Simulation summary

Q: What does DFT (PBEsol) give for CdSTe4 [Pmn21]?
A: The density is 5.864 g/cm³, the mean distance to the nearest neighbour is 2.690 Å, the lattice constant a is 8.281 Å, the lattice constant b is 7.879 Å, the lattice constant c is 5.685 Å and the mean distance from the Te site to its first shell of neighbours is 2.721 Å.

Task: estimate the DFT (PBE) result for Cd5Sn [R32].
Answer: formation energy 0.05 eV/atom

Task: estimate the DFT (r2SCAN) result for Cr2FeCoO6 [R3].
Answer: net magnetic moment 1.10 μB/atom

Q: What does SCAN give for rhombohedral BiFeO3 [R3c]?
A: The mean electron effective mass is 4.83 m_e.

Q: What does EAM (force field) give for Mg2AuAg [Fm-3m] (under biaxial strain of +1.5% in the (111) plane)?
A: The energy relative to the unstrained cell is 4.760 meV/atom and the mean in-plane stress, positive in tension is 2.553 GPa.

Task: estimate the DFT (r2SCAN) result for Pb2FeNbO6 [Pmm2].
Answer: largest spin moment on one atom 4.061 μB
As measured, PbFe0.5Nb0.5O3 (alloy, rhombohedral perovskite, R3) has an ordered moment of 0.8 μB (polycrystal, for Fe, 77 K, neutron diffraction).

Task: estimate the CHGNet 0.3.0 (machine-learned potential) result for SrCo2P2 [I4/mmm] (uniaxial [001] strain of +1.6%, laterally clamped).
Answer: energy relative to the unstrained cell 0.862 meV/atom and uniaxial stress, positive in tension 1.050 GPa

Task: estimate the PBE+D3(BJ) result for a 2D slab of Cd2SnBr6 (in the Mg2SnBr6 lattice).
Answer: ionization energy 6.53 eV

Q: What does DFT (PBE) give for Sr3AlNbO7 [I4mm]?
A: The calculated smallest direct gap is 0.724 eV.

Q: What does DFT (PBEsol) give for Ru2Ir2Co [R3m] (+4.5% uniaxial strain along [0001])?
A: The volume is 13.6 Å³/atom.

Q: What does PBE+D3 give for KLaSn2O6 [P4/mmm] (-1% [001] uniaxial strain) (remark: doubtful)?
A: The hole mass (harmonic mean over directions) is 2.250 m_e.

Task: estimate the GFN1-xTB (tight binding) result for cubic boron monoarsenide (under biaxial strain of +0.5% in the (001) plane).
Answer: volume 13.1 Å³/atom
Experimentally, unstrained BAs (F-43m) has a volume of 13.63 Å³/atom (diffraction).